Computed values

At the HSE level, lithium hydroxychloride (space group Cmcm, orthorhombic) shows a calculated band gap of 7.08 eV.
According to r²SCAN, KAuP (space group P63/mmc) has a calculated band gap of 0.00 eV.
At the HSEsol level, Rb2Hg2PdCl8 (space group C2/m) shows a calculated band gap of 3.43 eV.
According to HSE, BaAgAuTe₂ (space group Pnma, orthorhombic) has a calculated band gap of 1.11 eV.
According to B3LYP, calcite-type nickel(II) carbonate has a calculated band gap of 5.14 eV.
According to r²SCAN, CsCr2F6 (space group C2) has a calculated band gap of 1.05 eV.
According to r2SCAN+rVV10, KCuZrTe3 (space group Cmcm) has a calculated band gap of 0.00 eV.
At the HSE level, InCl (space group R3m) shows a calculated band gap of 1.65 eV.
According to HSE, La₂TiN₂S₂ (space group Fmm2, orthorhombic) has a calculated band gap of 1.82 eV.
At the DD-r2SCANH with spin-orbit coupling level, Rb2PtI2Cl4 (space group I4/mmm) shows a calculated band gap of 1.91 eV.
At the HSE level, CuAu₃I₄ (space group C2/m, monoclinic) shows a calculated band gap of 2.35 eV.
According to GGA-PBE, Na4GeSe4 (space group P-421c) has a calculated band gap of 1.60 eV.
At the r²SCAN level, AgCu3ZrTe4 (space group P-43m) shows a calculated band gap of 1.68 eV.
At the r2SCANh level, strontium magnesium molybdenum oxide (space group I4/m, tetragonal) shows a calculated band gap of 3.40 eV. Experimentally, it has a band gap of 2.7 eV (powder, diffuse reflectance).
At the HSE level, KAsTe2 (space group C2/c) shows a calculated band gap of 1.52 eV.
According to TASK, Ag₂ReO₄ (space group P3m1, trigonal) has a calculated band gap of 2.56 eV.
At the GGA-PBE level, Mg₃In (space group R-3m, rhombohedral) shows a calculated band gap of 0.00 eV. Experiment gives Mg3In (AuCu3 type, Pm-3m) a band gap of 0 eV (a metal, no gap).
According to HSE, antimony(III) phosphate (space group I4₁, tetragonal) has a calculated band gap of 4.53 eV.
At the GGA-PBE level, Cs₂Li₂TiTe₄ (space group P4₂/mcm, tetragonal) shows a calculated band gap of 1.24 eV.
According to r²SCAN, Li₅(CN₂)N (space group P3m1, trigonal) has a calculated band gap of 2.39 eV.
According to r²SCAN, CaCu(CO₃)₂ (space group P2₁/c, monoclinic) has a calculated band gap of 1.35 eV.
According to r2SCAN0, Cs(PF₆)Ne₂ (space group Fm-3m, cubic) has a calculated band gap of 10.98 eV.
According to r²SCAN, CoICl (space group I2₁2₁2₁, orthorhombic) has a calculated band gap of 1.67 eV.
At the HSE level, rubidium orthovanadate (space group Cc, monoclinic) shows a calculated band gap of 5.59 eV.
According to HSE, BaGd₂Th₂O₈ (space group R-3m, rhombohedral) has a calculated band gap of 4.77 eV.
At the r²SCAN level, ZrAl4C4 (space group P-3m1) (no spin) shows a calculated band gap of 0.00 eV.
At the HSE level, YHSe (space group P-6m2, hexagonal) shows a calculated band gap of 2.31 eV.
At the HSE level, wurtzite boron monophosphide (space group P6₃mc, hexagonal) shows a calculated band gap of 1.68 eV. Experiment gives BP (F-43m) a band gap of 2.0 eV (298 K).
According to r²SCAN, B₃O₄F (space group Pca2₁, orthorhombic) has a calculated band gap of 9.36 eV.
At the HSE level, CuIrTeSe₃ (space group P2₁, monoclinic) shows a calculated band gap of 0.29 eV.
At the r2SCAN+rVV10 level, silver orthothioarsenite (space group R3c, rhombohedral) shows a calculated band gap of 1.19 eV. In experiments on it, the band gap is 2.0 eV (approximate).
According to r²SCAN, wolframite-type GaTaO4 (space group P2/c) has a calculated band gap of 4.09 eV. Experimentally, GaTaO4 (P2/c) has a band gap of 4.61 eV (powder, diffuse reflectance).